rhombohedral scandium oxide (Sc₂O₃) (space group R3̄c), spin-unpolarized
functional: DFT-r2SCAN
volume: 11.7 Å³/atom
observed: Sc2O3 (Ia-3): volume 11.96 Å³/atom (diffraction)

triclinic Al2 K3 Mn5 O16 Ti1 (space group P1̄)
functional: r²SCAN+rVV10
volume: 12.0 Å³/atom

triclinic S7 Ti1 W1 Zr1 (space group P1)
functional: r²SCAN+rVV10
volume: 19.9 Å³/atom

CoO (space group C2/m)
functional: r²SCAN+U
volume: 9.7 Å³/atom
observed: CoO (Fm-3m): volume 9.65 Å³/atom (diffraction)

tetragonal Cu1 F1 Fe1 O2 (space group P4/nmm)
functional: r²SCAN+U
volume: 11.6 Å³/atom

monoclinic ordered Bi₂Te₀.₅S₂.₅ (space group P2₁/m)
functional: r²SCAN+rVV10
volume: 27.5 Å³/atom

monoclinic As3 Au5 Fe2 (space group P2₁)
functional: r²SCAN+rVV10
volume: 16.7 Å³/atom

Fe3Sn (space group Pmmn)
functional: DFT-r2SCAN
volume: 14.2 Å³/atom
observed: Fe3Sn (P63/mmc): volume 13.98 Å³/atom (diffraction)

monoclinic As2 Co1 Ru1 V2 (space group P2₁/m)
functional: DFT-r2SCAN
volume: 13.8 Å³/atom

trigonal O4 Sc3 (space group P3̄m1)
functional: DFT-r2SCAN
volume: 12.7 Å³/atom

orthorhombic ordered ZnSe₀.₅S₀.₅ (space group Pna2₁)
functional: DFT-HSE06
volume: 21.5 Å³/atom

orthorhombic Ba2 N1 O3 Re1 (space group Immm)
functional: DFT-r2SCAN
volume: 15.3 Å³/atom